Computed values

Within r²SCAN, hexagonal vanadium diboride (ε_biax = -2.4% in the (0001) plane) is found to have a cell volume per atom of 7.5 A^3/atom. Experimentally, unstrained VB2 (P6/mmm) has a volume of 7.93 Å³/atom (295 K, diffraction).
the Fe-Pt-Zn compound FePt5Zn4 [P4/mmm] was studied in GGA-PBEsol, where its enthalpy of formation equals -0.48 eV/atom.
A sheet of HfZrTi2Se8 (+1% uniaxial strain in its plane, at right angles to a shortest lattice vector, other dimensions held) was studied in MS2, where its calculated energy gap equals 0.23 eV.
Within GGA-PBEsol, InMnGaCl6 (indium manganese gallium chloride) [P312] is found to have an electron effective mass of 0.95 m0.
Within r²SCAN, the Hf-Au compound Hf3Au5 [P4/mmm] (using the Ti3Au5 cell parameters) is found to have a reflectance R at λ = 589 nm of 46.69 %, a refractive index at 589 nm of 3.252, an optical extinction coefficient at a wavelength of 589 nm of 2.514, a refractive index at 193 nm of 2.156 and an optical extinction coefficient at a wavelength of 193 nm of 2.481.
the Mn-Ga-Al compound Mn5Ga2Al [I4/mmm] was studied in GGA-PBEsol (remark: not the ground state), where its enthalpy of formation equals -0.09 eV/atom.
Within r²SCAN, AuBe5-type UNi5 (ε_biax = +3% in the (001) plane) is found to have a calculated energy gap of 0.00 eV.
Sr4TaVN2O6 [Amm2] was studied in DD-PBE0, where its reflectance R at λ = 589 nm equals 17.23 %, its refractive index at 589 nm equals 2.419, its optical extinction coefficient at a wavelength of 589 nm equals 0.000, its refractive index at 193 nm equals 2.317 and its optical extinction coefficient at a wavelength of 193 nm equals 0.832.
Ti2S2SeTe [Cm] (external pressure of 1 GPa) was studied in rev-vdW-DF2, where its cell volume per atom equals 21.1 A^3/atom.
Within r²SCAN, Rb3K2AuSb2 (rubidium potassium gold antimonide) [R-3m] is found to have a m_h* (harmonic average over directions) of 0.938 m0.
Within r²SCAN, W2Nb3C5 [R-3m] is found to have an enthalpy of formation of -0.32 eV/atom.
Within MACE-MPA-0 (machine-learned potential), BaPb5 [P6/mmm] is found to have a bulk elastic modulus of 29 GPa.
Within PET-MAD-S 1.6 (machine-learned potential), NaCuS (sodium copper sulfide) [P63/mmc] is found to have an enthalpy of formation of -0.84 eV/atom.
the Sc-Au-Cu compound Sc4Au3Cu [P4/mmm] was studied in GGA-PBEsol, where its calculated energy gap equals 0.00 eV.
MnPtGe (manganese platinum germanide) [P63/mmc] was studied in HSE, where its calculated energy gap equals 0.00 eV.
Within r²SCAN, Mg3WN4 (magnesium tungsten nitride) [C2/m] (ε_biax = +1% in the (001) plane) is found to have a cell volume per atom of 12.2 A^3/atom.
Ni4CoCu3O8 (nickel cobalt copper oxide) [R-3m] was studied in GGA-PBEsol, where its DOS within ~0.4 eV of E_F equals 1.003 states/eV per atom, its spin polarization near E_F equals -3.31 % and its maximum site-projected spin moment equals 0.117 μB.
Within HSE, Li4Nb4SO7 [Cm] (ε_biax = +0.75% in the (001) plane) is found to have a calculated energy gap of 2.13 eV.
Within r²SCAN, Heusler ZrRu2Sn is found to have a cell volume per atom of 16.7 A^3/atom.
Within r²SCAN, ZnAl2S2TeSe [P1] is found to have a cell volume per atom of 24.2 A^3/atom.
the Nb-Ru-Mo compound Nb3Ru2Mo2 [R-3m] was studied in r2SCAN+rVV10, where its DOS within ~0.2 eV of E_F equals 0.865 states/eV per atom.
Within PET-OMat-S (machine-learned potential), Fe2VCSn [P4/mmm] (remark: not the ground state) is found to have a bulk elastic modulus of 123 GPa.
wurtzite indium monoantimonide (external pressure of 1 GPa) was studied in MVS, where its calculated energy gap equals 1.44 eV. As measured, InSb (zincblende, F-43m) at ambient pressure has a band gap of 0.17 eV (300 K).
Within HSE, MgCdTe2 (magnesium cadmium telluride) [P-4m2] is found to have a C33 of 48.88 GPa, a C44 of 19.35 GPa, a Poisson's ratio (Voigt–Reuss–Hill average) of 0.336, a v_L (polycrystal) of 3.476 km s⁻¹, a polycrystalline transverse sound velocity of 1.727 km s⁻¹ and a Debye temperature Θ_D from the average sound velocity of 177.2 K.